DFT results

When rhombohedral ordered AlP$_{0.25}$As$_{0.75}$ (space group R3m, #160) is calculated with optB88-vdW (remark: doubtful: it includes the strain energy of another functional's geometry), the ΔH$_{f}$ is -0.64 eV/atom. When tetragonal Pb$_{2}$TiRuO$_{6}$ (space group I4/m, #87) is calculated with DFT-r2SCAN, the ΔH$_{f}$ is -1.83 eV/atom. We ran DFT (LDA) on MnFePtNi5 (space group Pmmm) (remark: doubtful: it includes the strain energy of another functional's geometry) and found that its ΔH$_{f}$ is -0.08 eV/atom. We ran MS2 on trigonal Sn$_{2}$ZnS$_{3}$ (space group P3m1, #156) (remark: doubtful: it includes the strain energy of another functional's geometry) and found that its ΔH$_{f}$ is -0.40 eV/atom. We ran vdW-DF-cx on tetragonal MnFeCo$_{6}$ (space group P4/mmm, #123) (remark: doubtful: it includes the strain energy of another functional's geometry) and found that its ΔH$_{f}$ is 0.02 eV/atom. We ran SCAN on cubic Ba$_{2}$ZrRuO$_{6}$ (space group Fm$\bar{3}$m, #225) (remark: doubtful: it includes the strain energy of another functional's geometry) and found that its ΔH$_{f}$ is -2.83 eV/atom. When hexagonal CoAg (space group P6$_{3}$/mmc, #194) is calculated with PET-OMat-S (machine-learned potential), the ΔH$_{f}$ is 0.44 eV/atom. When Mn2NiO3 (space group P-3m1) is calculated with DFT-r2SCAN, the ΔH$_{f}$ is -1.64 eV/atom. When PbZnS2 (space group P-6m2) is calculated with DFT (LDA), the ΔH$_{f}$ is -0.51 eV/atom. We ran MACE-MPA-0+D3(BJ) (machine-learned potential) on Sn5S8Se2 (space group P-3m1) (P-3m1 order with 10% unlike pairs) and found that its ΔH$_{f}$ is -0.52 eV/atom. When monoclinic VRe$_{2}$As$_{6}$ (space group P2/m, #10) is calculated with DFT-PBE, the ΔH$_{f}$ is -0.05 eV/atom. We ran DFT-PBEsol on cubic potassium tetrathioantimonate (space group I$\bar{4}$3m, #217) and found that its ΔH$_{f}$ is -0.89 eV/atom. When Sn3SiSe8 (space group P-3m1) is calculated with PBE+D3(BJ), the ΔH$_{f}$ is -0.33 eV/atom. When cubic Na$_{2}$KIrF$_{6}$ (space group Fm$\bar{3}$m, #225) is calculated with DFT-PBEsol, the ΔH$_{f}$ is -2.05 eV/atom. We ran rev-vdW-DF2 on trigonal ScGe$_{2}$SbS$_{5}$ (space group P3m1, #156) and found that its ΔH$_{f}$ is -0.81 eV/atom. We ran DFT (LDA) on IrAl (space group R-3m) and found that its ΔH$_{f}$ is -0.62 eV/atom. When IrAl (Pm-3m) is measured, the formation enthalpy is -185 kJ/mol (give or take 0.018, by direct synthesis calorimetry). When orthorhombic BaMgGa$_{4}$ (space group Pmmm, #47) is calculated with MACE-MPA-0 (machine-learned potential), the ΔH$_{f}$ is -0.24 eV/atom. When tetragonal CdCuO$_{2}$ (space group P4/mmm, #123) is calculated with rev-vdW-DF2, the ΔH$_{f}$ is -0.84 eV/atom. When tetragonal NdFeSn$_{4}$ (space group I4/mcm, #140) is calculated with DFT-PBE, the ΔH$_{f}$ is -0.21 eV/atom. We ran DFT-r2SCAN on SnGeTe4 (space group Cmc21) and found that its ΔH$_{f}$ is -0.06 eV/atom. We ran WC on W2MoN3 (space group P-6m2) and found that its ΔH$_{f}$ is -0.57 eV/atom. We ran SevenNet-l3i5 (machine-learned potential) on ZrCuP (space group P-62m) and found that its ΔH$_{f}$ is -0.85 eV/atom. When tetragonal Pb$_{2}$NbZrO$_{6}$ (space group P4/mmm, #123) is calculated with rSCAN (remark: doubtful: it includes the strain energy of another functional's geometry), the ΔH$_{f}$ is -2.46 eV/atom. We ran RPBE on Cd4S3Se (space group P3m1) and found that its ΔH$_{f}$ is -0.63 eV/atom.